GaAl₂Sb₃ in P3m1, ε_[0001] = -2.4%, uniaxial by HSE06@PBE → theoretical energy gap 0.73 eV
Ga4Al2SbPAs4 in C2, +2% biaxial strain in the (001) plane by DFT-LDA → theoretical energy gap 0.30 eV
ordered Ge₀.₅Si₀.₅O₂ in P2₁2₁2, at a pressure of 4 GPa by r²SCAN → theoretical energy gap 3.81 eV
alpha-Ga₄GeO₈ in C2/m by PBE0@PBE → theoretical energy gap 4.82 eV
SrHBr in P4/nmm, cell parameters taken from SrHI by HSE06@PBE → theoretical energy gap 4.93 eV
Mn2P2O7 in P21/c by HSE (remark: not the ground state) → theoretical energy gap 4.61 eV
zincblende GaN, cell parameters taken from AlN by GW (G0W0@PBE) → theoretical energy gap 3.59 eV; vs lab value: unstrained GaN (zincblende, F-43m): band gap = 3.3 eV (0 K, direct)
Mg₂ZnO₃ in P3̄m1, (0001) in-plane biaxial strain of -2.4%, no out-of-plane cell relaxation by GGA-PBEsol → theoretical energy gap 3.33 eV
Sr2HfPbO6 in Fm-3m by B3LYP → theoretical energy gap 4.56 eV
CuCd3Zn2O6 in P3m1 by GGA-PBE → theoretical energy gap 0.00 eV
ordered Li₀.₅Na₀.₅Cl₀.₅Br₀.₅ in R3m, -3% (0001) biaxial strain by LDA (VWN) → theoretical energy gap 4.08 eV
half-Heusler TiCoSb in F4̄3m, (111) in-plane biaxial strain of -3%, no out-of-plane cell relaxation by HSE → theoretical energy gap 1.45 eV
AlBN₂ in P3m1, -2% (0001) biaxial strain by GLLB-SC → theoretical energy gap 6.00 eV
SrCu2As2 in P-3m1 by PBEsol+D3(BJ) → theoretical energy gap 0.00 eV; vs lab value: SrCu2As2 (I4/mmm): band gap = 0 eV (metallic, no gap)
ordered Sn₀.₅Si₀.₅O₂ in C2 by PBEsol+D3 → theoretical energy gap 2.69 eV
ordered Mg₃Sb₁.₅As₀.₅ in R3̄m by HSE06@PBE → theoretical energy gap 0.74 eV
Ta₂O₅ in Pmmn by revPBE → theoretical energy gap 2.07 eV; vs lab value: Ta2O5 (phase not stated): band gap = 4.1 eV (approximate value)
Bi₂Sb₄Se₆Te₃, freestanding sheet, biaxial in-plane strain ε = -1.2% by GLLB-SC → theoretical energy gap 1.67 eV
BaSrIn2O5 in Cc, +0.5% uniaxial strain along [100] by HSE06@PBE → theoretical energy gap 2.20 eV
La₂TiGaO₆ in P4/mmm by revPBE → theoretical energy gap 0.00 eV
ordered AgCl₀.₅Br₀.₅ in Imma by PBE+D3(BJ) → theoretical energy gap 0.59 eV
K₂PdC₂ in P3̄m1, cell parameters taken from Rb₂PdC₂ by HSE06@PBE → theoretical energy gap 2.19 eV; vs lab value: K2PdC2 (P-3m1): optical gap = 2.55 eV (at the absorption edge's inflection point, at an unstated temperature, by diffuse reflectance, on a powder)
ordered InP₀.₅As₀.₅ in R3m by GGA-PBE → theoretical energy gap 0.18 eV
rocksalt ScN by HSEsol → theoretical energy gap 0.85 eV; vs lab value: band gap = 0.9 eV
GePSe₃ in C2/m, cell parameters taken from SnPSe₃ by WC → theoretical energy gap 0.45 eV
MoReS₂Se₂ in P6̄m2, -1% (0001) biaxial strain by DFT-LDA → theoretical energy gap 0.00 eV
2H-SiC, ε_[0001] = -1.5%, uniaxial by HSE06@PBE → theoretical energy gap 3.27 eV; vs lab value: unstrained SiC (2H, P63mc): band gap = 3.2 eV
AgBiSe₂ in I4₁/amd by GGA-PBEsol → theoretical energy gap 0.00 eV; vs lab value: AgBiSe2 (P-3m1): band gap = 0.6 eV (at an unstated temperature)
ordered In₀.₅Al₀.₅P in F4̄3m by GGA-PBE → theoretical energy gap 1.32 eV; vs lab value: In0.5Al0.5P (alloy, F-43m): smallest direct gap = 2.69 eV (film, 5 K)
ordered Ga₀.₇₅Al₀.₂₅As in P3m1 by PBE0 → theoretical energy gap 2.02 eV; vs lab value: Ga0.75Al0.25As (alloy, F-43m): band gap = 1.81 eV (film, 300 K, direct, reflectivity)
AgCu3O2 in R-3m by r²SCAN → theoretical energy gap 0.92 eV
Ba2PbTiO6 in Pmm2, -3.6% uniaxial strain along [100], other dimensions held by revTPSS → theoretical energy gap 0.71 eV